Calculated properties

At the SG4 level, ReMoS2Se2 (space group R3m) (remark: doubtful: it includes the strain energy of another functional's geometry) shows a formation energy of -0.51 eV/atom. According to SevenNet-0 (machine-learned potential), MgTaOs2 (space group P4/mmm) (remark: doubtful: it relaxed to a cell whose proportions differ from the given one's by over 8%) has a shear modulus (Hill average) of 50.85 GPa, a Young's modulus (Hill average) of 139.1 GPa, an elastic constant C11 of 242.5 GPa, an elastic constant C12 of 150.0 GPa, an elastic constant C13 of 143.7 GPa and an elastic constant C33 of 224.0 GPa. At the HSE06 level, VMoAlGe3 (space group Cm) shows a calculated band gap of 0.00 eV. According to PBEsol, Ga8N4P2SbAs (space group Cm) has a formation energy of -0.10 eV/atom. According to MACE-MPA-0 (machine-learned potential), scheelite-type lead tungsten oxide (space group I41/a) has a volume of 15.9 Å³/atom. As measured, it has a volume of 14.81 Å³/atom (290 K, diffraction). At the HSE06 level, Bi3RuFe2O9 (space group C2/m) shows a calculated band gap of 0.00 eV. According to PBEsol, RbPbRhF6 (space group F-43m) (remark: doubtful) has a hole mass (harmonic mean over directions) of 5.175 m_e. According to DD-PBE0, CB4Cl6O (space group R3m) has a calculated smallest direct gap of 6.914 eV. At the rVV10 level, C3H7PO2 (space group P-1) (at 3 GPa) shows a volume of 8.5 Å³/atom. According to LDA, MoOBr2 (space group C2/m) (+2.4% biaxial strain in the (100) plane) has a volume of 20.6 Å³/atom. According to HSE06, CoNi4Cu2 (space group C2/m) (remark: doubtful: the cell isn't fully relaxed) has a formation energy of -0.05 eV/atom. At the vdW-DF-cx level, Au2Cu7Sn3 (space group P3m1) (remark: doubtful: it includes the strain energy of another functional's geometry) shows a formation energy of 0.04 eV/atom. At the rev-vdW-DF2 level, Pb2HgS2Br2 (space group C2/m) shows an electron effective mass of 0.45 m_e. At the rSCAN level, LuFeNO (space group P4/mmm) shows a magnetic moment of 1.00 μB/atom. According to rev-vdW-DF2, In4Ga2Te3Se3 (space group P3m1) (at 2 GPa) has a volume of 29.2 Å³/atom. At the HSE06 level, Zr3TiBi4 (space group P3m1) shows a bulk modulus of 91 GPa. According to PBEsol, CsGdS2 (space group P63/mmc) has a magnetic moment of 1.75 μB/atom. According to PBEsol, HfRhP (space group Pnma) (-1.5% biaxial strain in the (001) plane) has a density of states within about 0.4 eV of the Fermi level of 0.218 states/eV per atom, an energy relative to the unstrained cell of 8.740 meV/atom and a mean in-plane stress, positive in tension of -6.446 GPa. According to HSE06, Si2H2Cl4 (space group P21/c) (remark: doubtful) has a hole mass (harmonic mean over directions) of 6.442 m_e. At the PET-OMat-S (machine-learned potential) level, ZrNbPt12Sb2 (space group I4/mmm) shows a bulk modulus of 185 GPa. At the rev-vdW-DF2 level, t-elemental selenium shows a volume of 25.2 Å³/atom. Experimentally, Se (P3121) has a volume of 27.26 Å³/atom (diffraction). At the PBEsol level, Sc2In2SbTe3 (space group Imm2) shows a density of 6.093 g/cm³, a mean distance to the nearest neighbour of 2.935 Å, a lattice constant a of 5.926 Å, a lattice constant b of 6.154 Å, a lattice constant c of 12.32 Å and a mean distance from the Sc site to its 6 nearest neighbours of 2.991 Å. According to OFR2, SnSiO4 (space group F-43m) has a calculated band gap of 3.05 eV. According to SOGGA, a two-dimensional crystal of WTiSeS3 (remark: doubtful) has a work function of 5.65 eV.